First-principles data

1. HfLaNO2 (space group Pmma, #51), pressure: 7.5 GPa: r2SCAN+rVV10 calculated energy gap 1.7 eV [expt.: HfLaNO2 (Pnma) at ambient pressure: band gap = 3.35 eV]
2. GaScYN3 (space group Imm2, #44): GW (G₀W₀@PBE) calculated energy gap 1.7 eV
3. TiSnBr6 (space group Fm-3m, #225): HSE calculated energy gap 2.2 eV
4. C6H2B2Cl2Se4 (space group P-1, #2), (001) plane strained biaxially by -2%: r2SCAN+rVV10 calculated energy gap 3.1 eV